First-principles data

Within HSE06 hybrid DFT, the (110) surface of Al2CS (space group I-42d) (5.3 Å film) is found to have an avg. NN distance r_NN of 1.966 Å, a slab thickness between the outermost nuclei of 4.155 Å and a shortest nearest-neighbor distance of 1.835 Å.
a (0 0 1)-oriented intermetallic Ba₃AuAg₃ surface (space group No. 12) (d_slab = 15.9 Å) was studied in r2SCAN meta-GGA, where its specific surface energy equals 0.5 J/m^2.
Within r²SCAN+rVV10, calcium nickel aluminum silicide (Ca₃NiAl₃Si₂) (space group No. 189) is found to have a volume of 19 Å³/atom.
UFe2B6 (space group Immm) was studied in r2SCAN meta-GGA, where its N(E) within ~0.4 eV of E_F equals 0.531 states/eV per atom, its spin polarisation near the Fermi level equals 32.36 % and its highest spin magnetic moment among all atomic sites equals 1.747 Bohr magnetons.
Within DFT (PBEsol), a (1 1 0)-oriented intermetallic Ti₂Ga₃ surface (space group No. 83) (d_slab = 4.4 Å) is found to have an E_vac − E_F of 3.8 eV.
a (0 0 1)-oriented intermetallic Mg₄YPt₂ surface (space group No. 136) (d_slab = 6.7 Å) was studied in HSE06 hybrid DFT, where its E_vac − E_F equals 3.7 eV.
Hafnium at the zirconium position in zirconium niobium carbide (ZrNb₃C₃) (space group No. 160) (substituted fraction x = 1/4) was studied in r2SCAN meta-GGA, where its cell length a equals 3.179 Å, its unit-cell edge length c equals 31.15 Å, its ⟨d_NN⟩ (dopant site, 3-fold coordination) equals 2.242 Å and its per-atom volume change ΔV/V_0 equals -0.232 %.
Within DFT (PBEsol), intermetallic Mg₅Zn (space group No. 155) is found to have a N(E) within ~0.2 eV of E_F of 0.354 states/eV per atom.
Within r2SCAN meta-GGA, neutral antisite hafnium on the niobium sublattice in Hf₂Nb₂CN₃ (space group No. 123) (pure-element reservoirs, 32-atom supercell) is found to have a formation energy E_f of -1.5 eV.
Scandium at the tantalum position (site 1 of 3) in tantalum molybdenum carbide (Ta₆MoC₇) (space group No. 12) (substituted fraction x = 1/18) was studied in DFT (PBEsol), where its energy of substitution equals -0.8 eV.
A nanosheet of VTeSe₄ (space group No. 12) (2-layer) was studied in HSEsol (remark: doubtful), where its calculated bandgap equals 0.2 eV.
Within HSE06 hybrid DFT, a neutral Pt vacancy (site 2 of 3) in SrPt3 (space group R-3m) (36-atom cell) is found to have a N(E) within ~0.4 eV of E_F of 0.425 states/eV per atom.
A neutral C vacancy (site 3 of 3) in Ti6C5F (space group C2/m) (36-atom cell, from the pure elements) was studied in MACE-MPA-0 (machine-learned potential), where its formation energy E_f equals 1.5 eV.
Within HSE06 hybrid DFT, Hf2TaGe6 (space group C222) is found to have a calculated bandgap of 0.0 eV.
a (0 1 0)-oriented MgSiPAs surface (space group No. 9) (d_slab = 8.3 Å) was studied in DFT (PBEsol), where its specific surface energy equals 0.8 J/m^2.
Within r²SCAN+rVV10, ZnSiO3 (space group Pnma) is found to have a volume of 8 Å³/atom. When ZnSiO3 (C2/c) is measured, the volume is 11.05 Å³/atom (diffraction).
NaAlSnPbO₆ (space group No. 146) was studied in DFT (PBEsol) (remark: doubtful), where its harmonic mean of the directional hole effective masses equals 3.071 m0.
Within WC, the (0 1 0) surface plane of rhodium nickel silicide (RhNi₃Si₂) (space group No. 26) (d_slab = 13.8 Å) is found to have an E_vac − E_F of 4.6 eV.
Within MACE-MPA-0 (machine-learned potential), a (0 0 1)-oriented rock-salt uranium antimonide surface (d_slab = 9.1 Å) is found to have a specific surface energy of 0.8 J/m^2.
Within HSE06 hybrid DFT, Sc3BC3 (space group P4/mmm) (remark: doubtful: it includes the strain energy of another functional's geometry) is found to have a formation energy per atom of -0.7 eV per atom.
Within DFT (PBEsol), the (010) surface of Cr2Fe (space group Fmmm) (9.7 Å film) is found to have a N(E) within ~0.2 eV of E_F of 1.006 states/eV per atom, a spin polarisation near the Fermi level of 0.74 % and a highest spin magnetic moment among all atomic sites of 2.170 Bohr magnetons.
KVS2O8 (space group C2/m) was studied in mBEEF, where its highest spin magnetic moment among all atomic sites equals 1.927 Bohr magnetons.
Within HSE06 hybrid DFT, a (010)-oriented slab of intermetallic IrCo (~8 Å thick ({0001} of the parent hexagonal lattice), outermost Co replaced by Ru) is found to have a calculated bandgap of 0.0 eV.
A neutral Mn-on-Al antisite (11-fold site) in MnPt2Al4 (space group R-3m) (28-atom cell) was studied in r2SCAN meta-GGA, where its N(E) within ~0.4 eV of E_F equals 0.313 states/eV per atom, its spin polarisation near the Fermi level equals 2.24 %, its M_tot per cell equals 18.56 Bohr magnetons and its highest spin magnetic moment among all atomic sites equals 4.040 Bohr magnetons.
K5LiSb2 (space group R-3m) was studied in HISS, where its m_e* equals 0.18 m0.
The (010) surface of HfO2 (space group C2/m) (11.8 Å film) was studied in MACE-MPA-0+D3(BJ) (machine-learned potential), where its specific surface energy equals 1.7 J/m^2.
Within r2SCAN meta-GGA, lutetium at the platinum position in L10 CoPt (substituted fraction x = 1/16) is found to have a N(E) within ~0.4 eV of E_F of 0.804 states/eV per atom, a spin polarisation near the Fermi level of -63.70 %, a M_tot per cell of 37.42 Bohr magnetons and a highest spin magnetic moment among all atomic sites of 2.149 Bohr magnetons.
Within PET-OMat-S (machine-learned potential), the (100) surface of LaRhPdGa2 (space group P4/nmm) (4.3 Å film) is found to have a specific surface energy of 1.0 J/m^2.
Within HSE06+D3(BJ), a neutral hydrogen monovacancy in H₃SBr (space group No. 160) (35 atoms per supercell) is found to have a calculated largest gap near E_F of 3.555 eV, a calculated occupied-unoccupied gap of 1.876 eV, a M_tot per cell of 1 Bohr magnetons and a highest spin magnetic moment among all atomic sites of 0.320 Bohr magnetons.
Within HSE06 hybrid DFT, intermetallic AgZn₂Ga (space group No. 160) is found to have a formation energy per atom of 0.0 eV per atom.
Pb4SnSe4Te (space group Cm) was studied in SG4 (remark: doubtful: it includes the strain energy of another functional's geometry), where its formation energy per atom equals -0.5 eV per atom.
Zirconium at the titanium position (15-fold site) in intermetallic Ti₅Sn₃ (space group No. 193) (substituted fraction x = 1/20) was studied in r2SCAN meta-GGA, where its cell length a equals 8.045 Å, its unit-cell edge length c equals 5.437 Å, its ⟨d_NN⟩ (dopant site, 15-fold coordination) equals 3.244 Å and its per-atom volume change ΔV/V_0 equals 0.843 %.